Computed values

Calculations on Be(BF$_{4}$)F in I2$_{1}$2$_{1}$2$_{1}$, orthorhombic with r²SCAN+rVV10 yield a magnetic moment of 0.00 μB per atom.
With PBEsol, from the Fermi surface, we obtain for Ba$_{2}$Mo$_{3}$As$_{3}$ in P$\bar{6}$m2, hexagonal a mean plasma frequency of 1.71 eV.
With DFT-r2SCAN, we obtain for rubidium hexafluoroantimonate in R$\bar{3}$, rhombohedral a volume of 16.1 Å³ per atom.
Calculations on NaGa$_{2}$Al$_{2}$ in I4/mmm, tetragonal (pair: Al Ga) with a learned potential yield a cost of the cheapest exchange of two atoms by a learned potential of 0.28 eV and a height of the lowest other order in a small cell by a learned potential of 50 meV per atom.
With DFT-r2SCAN, we obtain for Ruddlesden-Popper Ba2SnO4 in I4/mmm a formation energy of -2.61 eV per atom.
With DFT-r2SCAN, we obtain for cubic barium zirconate in Pm$\bar{3}$m, cubic a bulk modulus of 163 GPa.
With DFT-HSE06, we obtain for scheelite-type lutetium orthovanadate a computed band gap of 4.18 eV. Experiment gives LuVO4 (I41/amd) an optical gap of 3.76 eV (at an unstated temperature, by optical absorption, on a single crystal).
With DFT-HSE06, we obtain for Na$_{2}$Sn$_{2}$I$_{3}$Br$_{3}$ in R3, rhombohedral a computed least direct gap of 2.33 eV.
Calculations on YCuTe$_{2}$ in P3m1, trigonal with a calculation of effective masses (r²SCAN on HSE06+D3's structure, without spin-orbit coupling) yield a mean hole mass of 0.43 mₑ, a density-of-states mass of the electrons of 1.44 mₑ, an electron mass in the lightest direction of 0.44 mₑ, an electron mass in the heaviest direction of 0.82 mₑ, an electrons' distance to the next band at their edge of 1.99 eV and a density-of-states mass of the holes of 0.94 mₑ.
Calculations on alpha-magnesium hydride with r²SCAN+rVV10 yield a magnetic moment of 0.00 μB per atom.
With DFT-r2SCAN, we obtain for CuAl$_{5}$Se$_{8}$ in F$\bar{4}$3m, cubic a magnetic moment of 0.00 μB per atom.
With Boltzmann equation in r²SCAN, we obtain for Bi2TiO5 in Cmc21 (temperature: 300) a mean lattice thermal conductivity at 300 K by the Boltzmann equation in r2SCAN of 1.35 W/(m K).
Calculations on Pd2In3 in P-3m1 (wavelength: 633, thickness: 10) with DFT-PBEsol yield a least plasma energy over polarisations of 4.78 eV, a ratio of the second-greatest to the greatest of the three principal plasma energies of 1, a reflectance at 633 nm of 60 %, a plasmonic quality −ε1/ε2 at 633 nm of 0.19, a lightness L* of 81 and a redness a* of 2.
Calculations on Ti6Re in R-3 with DFT-r2SCAN yield a magnetic moment of 0.00 μB per atom.
Calculations on BaSn4Te5 in I4/mmm with DFT-HSE06 yield a computed least direct gap of 0.73 eV.
Calculations on KPb$_{2}$SbTe$_{4}$ in P6$_{3}$/mmc, hexagonal with r²SCAN+rVV10 (remark: without LO-TO splitting) yield a highest zone-center phonon of 157 cm⁻¹.
Calculations on Pd$_{3}$Si in I4/mcm, tetragonal with DFT-PBEsol yield a density of 10.31 g/cm³ and a states at Fermi level of 0.17 per eV per atom. When Pd3Si (cementite (D011), Pnma) is measured, the density is 10.12 g/cm³ (calculated from X-ray cell).
Calculations on RbAgAu$_{2}$Se$_{2}$ in C2/m, monoclinic with r²SCAN+rVV10 yield a formation energy of -0.46 eV per atom.
Calculations on KTlCN2 in Cm with DFT-HSE06 yield a computed least direct gap of 3.22 eV.
With DFT-r2SCAN, we obtain for TlHfS$_{2}$ in P6$_{3}$/mmc, hexagonal a formation energy of -1.25 eV per atom.
With r²SCAN's bands fitted to HSE06's (with spin-orbit coupling), we obtain for Rb$_{2}$Ni$_{3}$S$_{4}$ in Fmmm, orthorhombic (temperature: 600, bands: hse06, doping: 21) a band gap of the bands used, in HSE06 with spin-orbit coupling, negative for an overlap of 2.26 eV.
Calculations on BaThPd$_{2}$P$_{2}$ in P6$_{3}$/mmc, hexagonal with DFT-r2SCAN yield a density of 8.01 g/cm³, a cohesive energy of 5.12 eV/atom and a states at Fermi level of 0.08 per eV per atom.
Calculations on ScMgPtTl in F$\bar{4}$3m, cubic with DFT-r2SCAN yield a density of 10.43 g/cm³, an energy above competing phases of 205 meV/atom, a cohesive energy of 3.89 eV/atom and a states at Fermi level of 0.17 per eV per atom.
With DFT-r2SCAN, we obtain for KPtO$_{3}$ in Pm$\bar{3}$m, cubic a largest atomic moment of 0.61 μB, a magnetisation of 0.32 T, a size of the spin polarisation at Fermi level of 65 % and a lead of parallel spins over the best other order of 64 meV per magnetic atom.
Calculations on YNiH$_{3}$ in Cmcm, orthorhombic with DFT-r2SCAN yield a magnetic moment of 0.17 μB per atom.
Calculations on KPtGe in Pnma, orthorhombic with DFT-r2SCAN yield a width of the hyperbolic range of photon energy of 0.00 eV, a chroma C* of 6, a lightness L* of 79, a redness a* of -1, a yellowness b* of 6 and a least plasma energy over polarisations of 3.49 eV.
With DFT-HSE06, we obtain for TiSnO4 in I-4m2 a computed band gap of 3.96 eV.
Calculations on alpha-BBO with r²SCAN, of the electrons alone, at long wavelengths yield a refractive index of 1.620 and a birefringence of 0.119. When it is measured, the refractive index is 1.673 (α, single crystal, at 589.3 nm, in the basal plane) and the size of the birefringence is 0.15 (α, single crystal, at 266 nm).
Calculations on Y$_{3}$Os$_{8}$B$_{6}$ in Fmmm, orthorhombic with r²SCAN+rVV10 yield a width of the hyperbolic range of photon energy of 0.00 eV, a chroma C* of 11, a lightness L* of 78, a redness a* of 3, a yellowness b* of 11 and a least plasma energy over polarisations of 2.73 eV.
With r²SCAN+rVV10, we obtain for Ca$_{7}$Hg$_{5}$O$_{6}$Br$_{12}$ in Pm, monoclinic an energy above competing phases of 23 meV/atom.
Calculations on HfMo$_{2}$ in P6$_{3}$/mmc, hexagonal with DFT-r2SCAN yield a share of sunlight that a flat surface absorbs of 36 %, a plasmonic quality −ε1/ε2 at 450 nm of 0.07, a reflectance at 450 nm of 58 % and a contrast of the reflectance between polarisations at 450 nm of 0 points.
Calculations on Ti$_{2}$NH$_{2}$ in P$\bar{3}$m1, trigonal with DFT-r2SCAN yield a phonon-limited resistivity at 300 K of 13.5 μΩ cm.